{"formula": "orthorhombic TiWCN", "sg": "Pmm2", "xc": "PET-MAD-S 1.6 (machine-learned potential)", "volume per atom [Å³/atom]": 10.2}
{"formula": "SnGeSi", "sg": "C2/m", "case": "-0.5% biaxial strain in the (001) plane", "xc": "PBEsol", "electronic density of states near the Fermi level (within about 0.2 eV) [states/eV per atom]": 0.094, "strain-induced change in total energy [meV atom⁻¹]": 0.558, "average of the two in-plane principal stresses (tension taken as positive) [GPa]": -0.590}
{"formula": "rhombohedral Mg₆ZnS₇", "sg": "R3̄m", "case": "-2.25% biaxial strain in the (0001) plane", "xc": "PBE", "(0001) out-of-plane strain [%]": 1.222}
{"formula": "orthorhombic As₂Sb₂SeSTe₄", "sg": "Imm2", "xc": "PBEsol", "ΔHf [eV/atom]": 0.05}
{"formula": "hcp Mg", "sg": "P63/mmc", "case": "at 0.5 GPa", "xc": "r²SCAN", "remark": "doubtful", "average band velocity magnitude at EF [10⁵ m/s]": 9.230}
{"formula": "Zn6SSe4Te", "sg": "P3m1", "xc": "PBE", "B0 [GPa]": 55}
{"formula": "orthorhombic CuZn₆O₇", "sg": "Imm2", "xc": "PBE", "remark": "doubtful", "electronic density of states near the Fermi level (within about 0.4 eV) [states/eV per atom]": 0.235, "spin polarization P close to the Fermi level [%]": -60.77}
{"formula": "beta-BiF₃", "xc": "PBEsol", "volume per atom [Å³/atom]": 13.3, "measured": "BiF3 (Fm-3m): volume 12.10 Å³/atom (295 K, diffraction)"}